Simulation summary

Calculations on the (110) surface of Au$_2$Al (Fm$\bar{3}$m) (17.0 Å thick film) with r2SCAN+SOC yield a work function of 4.7 eV. With r²SCAN, we obtain for a Vac$_\text{Cu}^{0}$ center (site 4 of 5) in SrZrCu$_{10}$ (Pmmm) (cell size N$_{atoms}$ = 24) a density of states within about 0.4 eV of the Fermi level of 0.531 states/eV per atom. Calculations on Ba$_4$Hf$_2$ZrTiS$_{12}$ (I4mm) with TM yield a mean electron effective mass of 0.27 electron masses. Calculations on cubic NaO$_3$Cl with r²SCAN yield a lattice constant a of 6.539 Å. Experiment gives it a = 6.58 Å (G0_1 (NaClO3 type), diffraction). Calculations on an As$_\text{Zn}$ center in Zn$_2$SiO$_4$ phase II (sublattice concentration 1/8) with r²SCAN (remark: doubtful: the cell isn't fully relaxed) yield a net spin moment of the cell of 1 μB and a largest spin moment on one atom of 0.258 μB. With r²SCAN, we obtain for lithium niobate-type ZnGeO$_3$ a hole mass (harmonic mean over directions) of 2.457 m_e. Calculations on the (110) surface of B2 AlY (12.6 Å thick film) with GGA-PBEsol yield a density of states within about 0.2 eV of the Fermi level of 0.520 states/eV per atom. With HSE06, we obtain for the (11$\bar{2}$0) surface of CdHgSSe (P3m1) (8.5 Å thick film) an ionization potential of 6.3 eV. With HSEsol, we obtain for the (100) surface of Ag$_8$In (I4/mmm) (4.3 Å thick film) a theoretical band gap of 0.0 eV. Calculations on a Pb$_\text{Te}$ center (site 4 of 5) in In$_7$Te$_{10}$ (R32) (sublattice concentration 1/20) with mTASK yield a theoretical widest gap near the Fermi level of 1.496 eV and a theoretical gap between filled and empty levels of 1.496 eV. With GGA-PBEsol, we obtain for the (11$\bar{2}$0) surface of CaCdPH (P6$_3$mc) (6.3 Å thick film) a surface energy of 0.8 J/m². Calculations on BaHOCl (Pnma) with GW (G₀W₀@HSE06) yield a theoretical widest gap near the Fermi level of 7.819 eV and a theoretical gap between filled and empty levels of 7.819 eV. With r²SCAN, we obtain for the (100) surface of LaCuAuGe$_2$ (I$\bar{4}$m2) (4.3 Å thick film) a surface energy of 1.2 J/m². Calculations on LaPd$_2$GeSb (P4/nmm) with r²SCAN yield a volume of 21 Å³ per atom. Calculations on monoclinic Cu2SiS3 (Cc) with WC yield a theoretical widest gap near the Fermi level of 1.155 eV and a theoretical gap between filled and empty levels of 1.155 eV. Measurements on it find a band gap of 2.56 eV (powder). With SOGGA, we obtain for the (11$\bar{2}$0) surface of Ca$_4$N$_2$ClI (R$\bar{3}$m) (5.5 Å thick film) an electron affinity of 2.4 eV. With r²SCAN, we obtain for the (001) surface of ScRu$_4$Sn$_6$ (I$\bar{4}$2m) (14.6 Å thick film) a work function of 4.7 eV. With HSE06, we obtain for a Sb$_\text{Se}$ center (site 2 of 3) in ZnIn$_2$SSe$_3$ (P1) (sublattice concentration 1/15) (remark: doubtful: it includes the strain energy of another functional's geometry) a substitution energy of 2.0 eV. With LDA, we obtain for the (11$\bar{2}$0) surface of Na$_2$CdSTe (P3m1) (4.6 Å thick film) an electron affinity of 2.6 eV. Calculations on a sheet of SnO2 with LDA yield an ionization potential of 8.7 eV. With r²SCAN, we obtain for a Se$_\text{O}$ center (site 1 of 2) in CaNi$_4$O$_8$ (R$\bar{3}$m) (sublattice concentration 1/16) a net spin moment of the cell of 3.919 μB and a largest spin moment on one atom of 1.688 μB. With GGA-PBEsol, we obtain for Ta$_{10}$Ga$_6$N (P$\bar{3}$1m) (remark: doubtful: the average over energy may be far from the value at the Fermi level itself, and can even change the other way) a density of states within about 0.4 eV of the Fermi level of 0.402 states/eV per atom. Calculations on the (010) surface of RhCu$_5$Al$_6$ (Cmmm) (12.6 Å thick film) with r²SCAN yield a density of states within about 0.2 eV of the Fermi level of 0.234 states/eV per atom. Calculations on a (11-20) film of ZnAlPS (about 13 Å thick (on the ordered crystal's own axes), with As for the outermost P) with GGA-PBEsol yield an ionization potential of 5.8 eV.